{"compound": "CuNaC₂", "space_group": "P4/mmm, No. 123", "method": "mBEEF", "ΔHf [eV/atom]": 0.23}
{"compound": "argentic fluoride", "space_group": "P2₁/c, No. 14", "system": "-0.5% isotropic strain within the (001) plane", "method": "HSE06", "calculated energy band gap [eV]": 0.00, "observed": "unstrained AgF2 (alpha-AgF2, Pbca): band gap 2.2 eV (ceramic, spectroscopic ellipsometry)"}
{"compound": "AuCuBa₂", "space_group": "R3m, No. 160", "method": "r2SCAN+SOC", "D(E) averaged from about 0.2 eV below to about 0.2 eV above EF [states/eV per atom]": 0.689, "average Fermi velocity [10⁵ m/s]": 3.406}
{"compound": "RbCsHCl", "space_group": "R3m, No. 160", "system": "(0001) plane strained biaxially by +1.6%, remaining dimensions unchanged", "method": "WC", "energy relative to the unstrained structure [meV per atom]": 0.828, "mean in-plane stress (negative in compression) [GPa]": 0.397}
{"compound": "Sn₂Te", "space_group": "P6₃/mmc, No. 194", "method": "rev-vdW-DF2", "volume per atom [Å3/atom]": 32.2}
{"compound": "NiTe", "space_group": "Cmcm", "system": "on the lattice of PtTe", "method": "PBEsol+DMFT", "largest screened d-shell local moment in the paramagnetic phase [Bohr magnetons]": 0.163, "largest instantaneous d-shell magnetic moment [Bohr magnetons]": 1.004, "quasiparticle mass renormalization": 1.647}
{"compound": "FrRb3Te2", "space_group": "P-4m2", "method": "r²SCAN", "calculated energy band gap [eV]": 1.97}
{"compound": "La3O4Br", "space_group": "P4/mmm", "method": "GGA-PBEsol", "G_Hill [GPa]": 18.71, "modulus of elasticity (Hill average) [GPa]": 50.53, "elastic stiffness constant C11 [GPa]": 148.9, "elastic stiffness constant C12 [GPa]": 50.77, "elastic stiffness constant C13 [GPa]": 22.05}
{"compound": "rutile tungsten(IV) oxide", "system": "+1% isotropic strain within the (100) plane", "method": "HSEsol+SOC", "D(E) averaged from about 0.2 eV below to about 0.2 eV above EF [states/eV per atom]": 0.175}
{"compound": "CdSrCs₂Cl₆", "space_group": "Fm3̄m, No. 225", "method": "HSE06", "calculated minimum vertical band gap [eV]": 5.562, "G_Hill [GPa]": 11.53, "modulus of elasticity (Hill average) [GPa]": 30.22, "elastic stiffness constant C11 [GPa]": 50.48, "elastic stiffness constant C12 [GPa]": 14.55, "elastic stiffness constant C44 [GPa]": 8.51}
{"compound": "HfBaAs₂", "space_group": "R3̄m, No. 166", "method": "r²SCAN", "volume per atom [Å3/atom]": 26.6}
{"compound": "CuH₂N", "space_group": "P4̄2₁m, No. 113", "method": "rVV10", "volume per atom [Å3/atom]": 8.1}
{"compound": "RbBrCl2", "space_group": "R-3m", "method": "r²SCAN", "ΔHf [eV/atom]": -1.26, "observed": "RbBrCl2 (phase not stated): formation enthalpy -116.2 kcal/mol (298 K)"}
{"compound": "BeMgGe₂As₃P", "space_group": "P1, No. 1", "method": "GGA-PBEsol", "theoretical density [g/cm3]": 4.220, "mean distance to the closest neighbouring atom [angstrom]": 2.301, "a [angstrom]": 5.543, "lattice parameter b [angstrom]": 5.582, "unit-cell parameter c [angstrom]": 6.764, "avg. distance from P to its 4 NNs [angstrom]": 2.343}
{"compound": "PdPtSn2S8", "space_group": "P-1", "system": "+2.4% biaxial strain in the (100) plane", "method": "r2SCAN+D3(BJ)", "volume per atom [Å3/atom]": 21.3}
{"compound": "Mg6IrAg2", "space_group": "P-3m1", "method": "GGA-PBEsol", "ΔHf [eV/atom]": -0.15}
{"compound": "ZnCu₂SiS₂Te₂", "space_group": "Fmm2, No. 42", "method": "TASK", "calculated energy band gap [eV]": 1.02}
{"compound": "strontium fluorotitanate", "space_group": "R3̄m, No. 166", "system": "-1.5% isotropic strain within the (0001) plane", "method": "GGA-PBEsol", "volume per atom [Å3/atom]": 12.6}
{"compound": "Sn₃Hf₂S₁₀", "space_group": "P3̄m1, No. 164", "method": "HISS", "calculated minimum vertical band gap [eV]": 2.839}
{"compound": "ReRbCl₆", "space_group": "R3̄, No. 148", "system": "+1% isotropic strain within the (101̄0) plane", "method": "r²SCAN", "volume per atom [Å3/atom]": 27.4}
{"compound": "LaLu3S8", "space_group": "P1", "method": "GGA-PBEsol", "remark": "without LO-TO splitting", "highest-frequency Γ mode without LO–TO splitting [cm⁻¹]": 497}
{"compound": "27R-carborundum", "system": "(0001) plane strained biaxially by +1.6%, remaining dimensions unchanged", "method": "GGA-PBEsol", "remark": "without LO-TO splitting", "highest-frequency Γ mode without LO–TO splitting [cm⁻¹]": 919, "observed": "unstrained SiC (3-layer polytype, F-43m): highest zone-centre phonon 795 cm⁻¹ (Raman)"}
{"compound": "Nb3Rh2Pt", "space_group": "P4/mmm", "method": "r2SCAN+SOC", "volume per atom [Å3/atom]": 15.8}
{"compound": "AlSiO₃", "space_group": "P3̄1m, No. 162", "method": "GGA-PBEsol", "lowest ω_opt(Γ) (< 0 if imaginary) [cm⁻¹]": 265.1}
{"compound": "SnRhMnTi", "space_group": "F4̄3m, No. 216", "method": "MACE-MPA-0 (machine-learned potential)", "K0 [GPa]": 133}
{"compound": "TlHHfF₆", "space_group": "P1, No. 1", "method": "HSE12", "volume per atom [Å3/atom]": 19.8}
{"compound": "scheelite-type barium tungsten oxide", "space_group": "I4₁/a, No. 88", "system": "(001) plane strained biaxially by +3%, remaining dimensions unchanged", "method": "v2-sregTM", "calculated energy band gap [eV]": 4.91}
{"compound": "Ga₃InN₃As", "space_group": "Cm, No. 8", "method": "r²SCAN", "remark": "without LO-TO splitting", "highest-frequency Γ mode without LO–TO splitting [cm⁻¹]": 561}
{"compound": "Mg₃STe₂", "space_group": "P3̄m1, No. 164", "method": "PET-OMAD-S+D3(BJ) (machine-learned potential)", "volume per atom [Å3/atom]": 21.8}
{"compound": "AlGaZn₃S₆", "space_group": "R3m, No. 160", "method": "rVV10", "volume per atom [Å3/atom]": 20.1}
{"compound": "AuCuTi", "space_group": "I4mm, No. 107", "method": "GGA-PBEsol", "ΔHf [eV/atom]": -0.33}
{"compound": "PbZnK₂O₄", "space_group": "P2/m, No. 10", "method": "HISS+SOC", "polycrystalline transverse sound velocity [km s⁻¹]": 2.665, "θD^el [K]": 368.8}